Calculated properties

formula  space group  functional  a [Å]  cell length c [Å]  lab value
Na3WO4Cl  P4/nmm  BEEF-vdW  7.620  5.423  a = 7.518, c = 5.36 Å (293 K, diffraction)